Calculated properties

We ran LAK on the (11-20) facet of α-NaFeO2-type potassium bismuth sulfide (6.1 Å thick) and found that its IP is 4.38 eV.
We ran HSE06@PBE on a 2D sheet of Hf3 S5 Se1 in R3 (2-layer) and found that its calculated bandgap is 1.99 eV. In the lab, bulk Hf3 S5 Se1 (alloy, P-3m1) shows a band gap of 1.73 eV (300 K, optical absorption edge).
We ran r²SCAN+D3(BJ)-ATM on Cd2 Mg3 S3 Se3 Zn1 in P31m and found that its transverse sound velocity vt of the polycrystalline aggregate is 2.200 km s⁻¹ and its elastic-constant Debye temperature TD is 254.1 K.
When the (100) surface of SrHBr in P4/nmm (12.5 Å film) is calculated with PBEsol, the surface formation energy is 0.50 J m-2.
We ran PBE on neutral Te_{Pt} in Pt1 Te1 in R-3m (28-atom supercell) and found that its electronic density of states near the Fermi level (within about 0.4 eV) is 0.469 states/eV per atom.
We ran r²SCAN on Au1 Ga1 Li2 in F-43m and found that its electronic density of states near the Fermi level (within about 0.4 eV) is 0.291 states/eV per atom.
When SnSiC2 in P63mc is calculated with PBE, the directionally averaged hole effective mass (harmonic mean) is 0.489 m_e, the G_VRH is 115.7 GPa, the E_Hill is 279.4 GPa, the C11 is 320.7 GPa and the C12 is 87.89 GPa.
When a (001) thin film of nickel monosilicide (NiSi) (slab thickness of about 11 Å) is calculated with PBEsol, the lattice parameter along the a axis is 3.371 angstrom, the lattice parameter b is 5.084 angstrom, the average nearest-neighbor distance is 2.259 angstrom and the vertical distance between the top and bottom atoms is 9.537 angstrom.
When the (100) facet of Li2 Sn5 in P4/mbm (10.2 Å thick) is calculated with r²SCAN (remark: doubtful: it includes the strain energy of another functional's geometry), the surface formation energy is 0.52 J m-2.
When ordered In0.5Ga0.1Al0.4P0.4As0.6 in Pm is calculated with PET-OMAD-S (machine-learned potential), the G_VRH is 30.60 GPa, the E_Hill is 79.20 GPa, the maximum zone-centre phonon frequency ω_max of the modelled cell is 425.9 cm-1 and the alloy formation enthalpy from the Cm parent compounds Ga3Al2P2As3 and In3Al2P2As3 is 0.019 meV atom⁻¹.
When Ta2O5 in Cmmm is calculated with LDA, the volume is 13.5 Å^3/atom. In experiments on Ta2O5 (Pmmm), the volume is 12.73 Å³/atom (diffraction).
We ran PBEsol on Zn_{Ga} in wurtzite gallium phosphide in P6_3mc (Zn doping level: 12.5%) and found that its calculated largest energy gap near the Fermi level is 1.204 eV and its calculated energy of the lowest unoccupied state relative to the highest occupied state is 0.000 eV. Experiment gives GaP (P63mc) a band gap of 2.19 eV (nanostructure, film, 10 K, photoluminescence excitation).